Computed values

V2S in P4/nmm was studied in r2SCAN, where its D_calc equals 5.03 g/cm^3, its energy above the convex hull of competing phases equals 156 meV per atom, its cohesive energy (E_coh) equals 4.82 eV per atom and its DOS at the Fermi level equals 0.56 per eV per atom.
L12 TaCo3 in Pm-3m was studied in r2SCAN, where its average volume per atom equals 11.8 A^3/atom. Measurements on it find a volume of 12.36 Å³/atom (diffraction).
Within r2SCAN, the (112) surface of CaIr2Be2 in I4/mmm is found to have a work function Φ of 4.13 eV.
A (0001)-oriented surface of ordered W0.75Mo0.25Se2 in P-6m2 was studied in band alignment (HSE06, as a correction to r2SCAN+rVV10), where its HSE06 driving force for photocatalytic H₂ evolution at pH 7 equals 0.17 eV, its HSE06 driving force for water oxidation at pH 7 equals -0.23 eV and its HSE06 limiting driving force for water splitting at pH 7 on the most stable surface equals -0.23 eV.
Within r2SCAN, Zr3Ni2Si3 in Pnma is found to have an average volume per atom of 16.6 A^3/atom.
Within RPBE, a (001)-oriented surface of V3O2(BO3) in P21212 is found to have a H adsorption energy (RPBE) of -0.71 eV.
Sc6Al4N3 in C2/m was studied in r2SCAN, where its average volume per atom equals 15.5 A^3/atom.
Within r2SCAN+rVV10, NaCaSn3GeAs4 in Pm is found to have a formation energy per atom of -0.45 eV per atom.